DFT results

## rock-salt niobium carbide
vdW-DF-cx results
shear modulus (isotropic average): 214 GPa
tensile modulus (isotropic): 524 GPa
effective isotropic Poisson ratio: 0.224
elastic constant C11: 710 GPa
elastic constant C12: 120 GPa
elastic constant C13: 120 GPa
experiment: shear modulus 188 GPa (B1, 300 K), Young's modulus 580 GPa, Poisson's ratio 0.22 (cubic, 293 K), C11 620 GPa (rock salt, single crystal), C12 200 GPa (rock salt, single crystal)

## EuB₆ (europium hexaboride) (Pm3̄m)
r²SCAN+D3 results
lattice parameter a: 4.137 Å
experiment: a = 4.184 Å (polycrystal)

## Heusler MnFe₂Si
BEEF-vdW results
μ_spin(Fe): 0.64 μB
μ_spin(Mn): 2.55 μB
experiment: ordered moment 2.3 μB (L2_1 full Heusler, for Mn, neutron diffraction)

## La₂O₂(SO₄) (lanthanum oxysulfate) (C2/c)
DFT-r2SCAN results
longitudinal sound speed cl: 5.53 km s⁻¹
transverse sound speed cT: 2.76 km s⁻¹
Debye temperature (ΘD): 382 K
experiment: Debye temperature 360 K (powder, calorimetric, common value for Y, La and Eu compounds, +/-50 K, heat-pulse calorimetry)

## B-type samarium oxide
vdW-DF2 results
volume per atom: 16.1 Å³ per atom
experiment: volume 14.97 Å³/atom (diffraction)

## ZnEr₂BaO₅ (Pnma)
DFT-HSE06 results
volume per atom: 13.5 Å³ per atom
experiment: volume 13.72 Å³/atom (diffraction)

## rock-salt vanadium nitride (Fm3̄m)
optB88-vdW results
longitudinal sound speed cl: 9.27 km s⁻¹
transverse sound speed cT: 5.05 km s⁻¹
Debye temperature (ΘD): 809 K
experiment: Debye temperature 527 K (NaCl type, 298 K, diffraction, X-ray Debye-Waller factors)

## Nb₂Mn₄O₉ (P3̄c1)
PBE+D3 results
remark: D3 may have made this false
ε(0): 24.8
experiment: static permittivity 16 (ordered corundum-type, ceramic, at microwave frequencies)

## ScF3 (Pm-3m), on the r2SCAN+D4 structure
DFT-r2SCAN results
remark: of the electrons alone, at long wavelengths
optical index n: 1.46
linear birefringence: 0.000
experiment: refractive index 1.401 (at 589 nm)

## corundum-type Ti2O3 (R-3c)
DFT (LDA) results
volume per atom: 9.9 Å³ per atom
experiment: volume 10.44 Å³/atom (diffraction)

## cubic Mo₄GaS₈
revPBE+D3 results
formation energy: -0.86 eV per atom

## CuCrO2 (R-3m)
vdW-DF-cx results
remark: in its own antiferromagnetic order
net magnetic moment μ: 0.00 μB/atom

## MoCeO₄Cl (Pc)
r²SCAN+rVV10 results
remark: in its own antiferromagnetic order
net magnetic moment μ: 0.00 μB/atom

## CoZr₂ (I4/mcm)
r²SCAN+rVV10 results
μ_spin(Zr): 0.00 μB
μ_spin(Co): 0.82 μB

## K2Cd(CN)4 (Fd-3m)
PBE+D3 results
B0: 15 GPa

## InF₃ (indium fluoride) (R3̄c)
BLYP results
volume per atom: 17.3 Å³ per atom
experiment: volume 15.19 Å³/atom (diffraction)